{"formula": "hexagonal diiron phosphide", "xc": "DFT (r2SCAN)", "bulk modulus [GPa]": 226, "experiment": "bulk modulus 165 GPa (powder)"}
{"formula": "cubanite (CuFe2S3)", "sg": "Pnma", "xc": "r2SCAN0", "bulk modulus [GPa]": 68, "experiment": "bulk modulus 64 GPa (orthorhombic cubanite, powder, 300 K, XRD volume compression)"}
{"formula": "rhombohedral bismuth(III) telluride", "xc": "PBEsol, Reuss's bound, as under hydrostatic pressure", "bulk modulus [GPa]": 33, "experiment": "bulk modulus 28.1 GPa (powder, equation-of-state fit below 3.2 GPa)"}
{"formula": "body-centered cubic sodium", "xc": "revPBE", "bulk modulus [GPa]": 7, "experiment": "bulk modulus 6.61 GPa (bcc, single crystal, from stiffness constants)"}
{"formula": "C14 Laves phase TiCr2", "xc": "PET-MAD, Reuss's bound at 300 K, on a structure that the potential relaxed and DFT didn't", "bulk modulus [GPa]": 161, "experiment": "bulk modulus 159 GPa (C14)"}
{"formula": "perovskite neodymium scandate", "xc": "revPBE+D3", "bulk modulus [GPa]": 163}
{"formula": "KTaO3 (KTO)", "sg": "Pm-3m", "xc": "revTPSS", "bulk modulus [GPa]": 200, "experiment": "bulk modulus 230 GPa"}
{"formula": "orthorhombic lanthanum gallate", "sg": "Pnma", "xc": "r2SCANh", "bulk modulus [GPa]": 186, "experiment": "bulk modulus 165 GPa (second-order Birch-Murnaghan fit to published V-P data)"}
{"formula": "lithium strontium aluminum fluoride (LiSAF)", "xc": "DFT (PBEsol)", "bulk modulus [GPa]": 63}
{"formula": "matlockite-type barium chloride fluoride", "xc": "DFT (LDA)", "bulk modulus [GPa]": 56, "experiment": "bulk modulus 44 GPa (single crystal, 298 K, ultrasonic pulse echo and Brillouin scattering)"}
{"formula": "zircon-type holmium orthophosphate", "xc": "HSE06+D3", "bulk modulus [GPa]": 165, "experiment": "bulk modulus 152 GPa (zircon, single crystal, 300 K, high-pressure single-crystal XRD)"}
{"formula": "LiYF4 (yttrium lithium fluoride)", "sg": "I41/a", "xc": "r2SCANh", "bulk modulus [GPa]": 88, "experiment": "bulk modulus 80 GPa (equation-of-state fit to experimental data)"}
{"formula": "rock-salt MgS", "sg": "Fm-3m", "xc": "RPBE", "bulk modulus [GPa]": 69, "experiment": "bulk modulus 78.9 GPa"}
{"formula": "inverse spinel iron orthotitanate", "sg": "Imma", "xc": "DFT (PBE)", "bulk modulus [GPa]": 160, "experiment": "Fe2TiO4 (spinel, Fd-3m): bulk modulus 147 GPa"}
{"formula": "BaZnF4 (barium zinc fluoride)", "sg": "Cmc21", "xc": "DFT (LDA)", "bulk modulus [GPa]": 67}
{"formula": "MgAgAs-type ErPdSb", "xc": "LAK", "bulk modulus [GPa]": 89}
{"formula": "otavite (cadmium carbonate)", "xc": "rVV10", "bulk modulus [GPa]": 99, "experiment": "bulk modulus 97 GPa"}
{"formula": "Co3Al2Si3O12", "sg": "Ia-3d", "xc": "DFT (LDA)", "bulk modulus [GPa]": 197}
{"formula": "gallium antimonide-I", "xc": "r2SCANh", "bulk modulus [GPa]": 56, "experiment": "bulk modulus 56.1 GPa (4-coordinated)"}
{"formula": "rock-salt sodium fluoride", "xc": "DFT (LDA)", "bulk modulus [GPa]": 61, "experiment": "bulk modulus 49 GPa (cubic, polycrystal, 293 K)"}
{"formula": "pyrite-type NiS2", "sg": "Pa-3", "xc": "r2SCAN, Reuss's bound at 300 K", "bulk modulus [GPa]": 89, "experiment": "bulk modulus 109 GPa (vaesite, linear P-V fit to 4 GPa, static compression)"}
{"formula": "alpha-bismuth", "xc": "r2SCAN+D4", "bulk modulus [GPa]": 32, "experiment": "bulk modulus 31 GPa (polycrystal)"}
{"formula": "chalcopyrite ZGP", "xc": "rVV10, under hydrostatic pressure", "bulk modulus [GPa]": 73, "experiment": "bulk modulus 79 GPa (energy-dispersive x-ray diffraction in a diamond anvil cell)"}
{"formula": "hcp magnesium metal", "sg": "P63/mmc", "xc": "BEEF-vdW", "bulk modulus [GPa]": 35, "experiment": "bulk modulus 34.6 GPa (single crystal, from single-crystal elastic constants)"}
{"formula": "B1 lead(II) telluride", "xc": "DFT (r2SCAN)", "bulk modulus [GPa]": 42, "experiment": "bulk modulus 38.9 GPa (NaCl-type, 298 K, X-ray diffraction)"}
{"formula": "monoclinic copper germanium sulfide", "sg": "Cc", "xc": "DFT (PBEsol)", "bulk modulus [GPa]": 86}
{"formula": "ulexite (NaCaB5O6(OH)6·5H2O)", "xc": "vdW-DF3-opt2", "bulk modulus [GPa]": 43}
{"formula": "huntite-type yttrium aluminum borate", "xc": "vdW-DF3-opt2, Reuss's bound, as under hydrostatic pressure", "bulk modulus [GPa]": 186}
{"formula": "CsH2PO4", "sg": "P21/m", "xc": "rev-vdW-DF2, Reuss's bound, as under hydrostatic pressure", "bulk modulus [GPa]": 23}
{"formula": "rhodochrosite (manganese(II) carbonate)", "xc": "DFT (LDA)", "bulk modulus [GPa]": 119, "experiment": "bulk modulus 108 GPa (compression equation of state)"}
{"formula": "alpha-BiBO", "xc": "AM05, Reuss's bound, as under hydrostatic pressure", "remark": "it relaxed far from the starting structure", "bulk modulus [GPa]": 28, "experiment": "bulk modulus 38 GPa (high-pressure powder XRD)"}
{"formula": "rock-salt calcium selenide", "xc": "r2SCAN0", "bulk modulus [GPa]": 53, "experiment": "bulk modulus 52 GPa (298 K, isothermal)"}